Co₃Ni₄Fe (space group P2/m, no. 10) | EAM (force field) | lowest zone-center optical phonon frequency (negative if imaginary) 122.2 cm⁻¹
hematite (diiron trioxide), +4.5% biaxial strain in the (0001) plane, other dimensions held | DFT-PBE (remark: doubtful: the run may have ended in a false, metastable or unconverged electronic or spin state) | average electron effective mass 4.12 m0
ScLuAl2O6 (space group I-42m) | DFT-r2SCAN | average electron effective mass 1.16 m0
HfVO₄ (space group I4̄m2, no. 119) | DFT-PBEsol | N(E) within ~0.2 eV of EF 0.559 states/eV per atom | spin polarisation of the electronic states near the Fermi level 95.42 % | largest local magnetic moment (spin contribution) 0.986 Bohr magnetons
L12 TiZn₃ | DFT-PBE | bulk modulus B0 100 GPa
Ni₂AgIn (space group P6̄m2, no. 187), +3% biaxial strain in the (0001) plane | DFT-PBEsol | N(E) within ~0.4 eV of EF 0.733 states/eV per atom | E_strain 15.49 meV per atom | average in-plane normal stress (+ tensile, − compressive) 5.090 GPa
Na₃As (trisodium arsenide) (space group P6₃/mmc, no. 194), on the lattice of Na3Sb | DFT-PBEsol | lowest zone-center optical phonon frequency (negative if imaginary) 51.56 cm⁻¹
MoAg (space group Cmmm, no. 65), +2% uniaxial strain along [001], other dimensions held | LAK (remark: doubtful) | Fermi-surface average of vF 5.226 10⁵ m/s
Sn₂WSiO₈ (space group R3m, no. 160) | HSEsol | calculated lowest direct band-gap energy E_dir 3.409 eV
Sn3SiO8 (space group Immm), +0.75% biaxial strain in the (001) plane | HSE06@PBE | calculated lowest direct band-gap energy E_dir 3.120 eV
In₅GaTe₆, 2D form | HSE06@PBE | calculated lowest direct band-gap energy E_dir 2.337 eV
MnNi₂ (space group I4/mmm, no. 139), on the lattice of VNi2 | WC | net magnetization 0.95 Bohr magnetons per atom
InGa₂P₃ (space group P6₃mc, no. 186) | DFT-HSE06 | calculated bandgap 1.68 eV
Ta2O5 (space group Pmmn) | DFT-PBE | atomic volume 14.1 Å3/atom [observed: Ta2O5 (Pmmm): volume = 12.73 Å³/atom (diffraction)]
ZrFe₆Ge₆ (space group P6/mmm, no. 191), +1.2% biaxial strain in the (11-20) plane | MACE-MPA-0 (machine-learned potential) | E_strain 3.473 meV per atom | average in-plane normal stress (+ tensile, − compressive) 3.278 GPa
GdAu (space group Pm-3m), at 4 GPa | DFT-r2SCAN | net magnetization 3.64 Bohr magnetons per atom